First-principles data

Ca4PAsBr2 in No. 10 by DFT-r2SCAN -> lattice constant a 7.392 Å, lattice constant b 4.267 Å, lattice constant c 7.452 Å, density 3.189 g/cm³, mean distance to the nearest neighbour 2.937 Å, β of the conventional cell 109.3 °
cesium bismuth sulfide CsBiS2 in No. 160 by DFT-PBEsol -> lattice constant a 4.131 Å, lattice constant c 24.07 Å, density 5.686 g/cm³, mean distance to the nearest neighbour 2.983 Å
Mg2Pd3As in C2/m by DFT-r2SCAN -> lattice constant a 7.719 Å, lattice constant b 4.458 Å, lattice constant c 5.430 Å, density 7.870 g/cm³, mean distance to the nearest neighbour 2.706 Å, mean distance from As to its 8 nearest neighbours 2.719 Å
ScBiSbInO6 in No. 146, at 8 gigapascals by DFT-r2SCAN -> lattice constant a 5.742 Å, lattice constant c 13.82 Å, density 7.406 g/cm³, mean distance to the nearest neighbour 2.073 Å, shortest distance from In to its first shell of neighbours 2.094 Å, longest distance from In to its first shell of neighbours 2.195 Å
Cs2SiP2 in No. 72 by DFT-r2SCAN -> lattice constant a 7.551 Å, lattice constant b 14.30 Å, lattice constant c 6.195 Å, density 3.535 g/cm³, mean distance to the nearest neighbour 2.772 Å, mean distance from P to its 2 nearest neighbours 2.283 Å [measured: a = 14.127, b = 7.462, c = 6.196 Å (published cell from J. Less-Common Met. 175, on the paper's own axes)]
BeCdSeTe in Pmm2, +1.5% uniaxial strain along [001] by DFT-r2SCAN -> lattice constant a 4.033 Å, lattice constant b 4.118 Å, lattice constant c 6.157 Å, density 5.327 g/cm³, mean distance to the nearest neighbour 2.449 Å, shortest distance from Te to its first shell of neighbours 2.469 Å
ordered Ga0.6Al0.4P0.2As0.8 in No. 160, uniaxial [11-20] strain of -1.6% by DFT-HSE06 -> lattice constant a 3.986 Å, lattice constant c 48.98 Å, density 4.437 g/cm³, mean distance to the nearest neighbour 2.419 Å, shortest distance from Al to its first shell of neighbours 2.435 Å, longest distance from Al to its first shell of neighbours 2.460 Å
ZrPtSSe3 in No. 6 by r2SCAN+D3(BJ) -> lattice constant a 5.958 Å, lattice constant b 3.703 Å, lattice constant c 6.104 Å, density 6.849 g/cm³, mean distance to the nearest neighbour 2.499 Å, mean distance from Se to its 3 nearest neighbours 2.631 Å
ordered Mg0.75Zn0.25O in No. 25 by DFT-r2SCAN -> lattice constant a 3.479 Å, lattice constant b 4.220 Å, lattice constant c 6.020 Å, density 3.801 g/cm³, mean distance to the nearest neighbour 2.002 Å, shortest distance from Mg to its first shell of neighbours 1.993 Å
strontium dioxide (SrO2) in No. 71, at 7.5 gigapascals by DFT-HSE06 -> lattice constant a 4.143 Å, lattice constant b 4.271 Å, lattice constant c 4.802 Å, density 4.675 g/cm³, mean distance to the nearest neighbour 1.812 Å, shortest distance from Sr to its first shell of neighbours 2.501 Å [measured: SrO2 (tetragonal, I4/mmm) at ambient pressure: density = 4.71 g/cm³ (X-ray density)]
BeZn2CdSeTe3 in Pm by DFT-r2SCAN -> lattice constant a 7.377 Å, lattice constant b 4.220 Å, lattice constant c 7.396 Å, density 5.475 g/cm³, mean distance to the nearest neighbour 2.491 Å, β of the conventional cell 109.9 °
Cs2SeCl4Br2 in No. 139, -3% biaxial strain parallel to (001) by DFT-r2SCAN -> lattice constant a 7.343 Å, lattice constant c 10.60 Å, density 3.756 g/cm³, mean distance to the nearest neighbour 2.738 Å, shortest distance from Cl to its first shell of neighbours 2.423 Å, longest distance from Cl to its first shell of neighbours 2.423 Å